First-principles data

* Cu2Cr (space group I4/mmm), with the lattice vectors of CrAu2: HSE06 computed energy gap 0.00 eV
* Ru2GeSi (space group P21): HSE06@PBE computed energy gap 0.37 eV; vs expt.: RuSi0.5Ge0.5 (alloy, P213): band gap 0.2 eV (electrical transport)
* Ca4TeSF4 (space group Cmmm): HSE06 computed energy gap 3.29 eV
* β-CuCNS (space group P6_3mc): LDA computed energy gap 1.71 eV; vs expt.: band gap 3.6 eV
* SnAu2Al2 (space group P3m1): LDA computed energy gap 0.00 eV
* AlAgPtCu (space group F-43m): LAK computed energy gap 0.00 eV
* Ni2Nb3 (space group P6_3/mmc), shear strain of +2.25% between the [11-20] and [0001] directions: HSE06 computed energy gap 0.00 eV
* HgAgPS4 (space group I-4): r²SCANh computed energy gap 2.37 eV; vs expt.: HgAgPS4 (Pc): band gap 2.63 eV (optical band gap)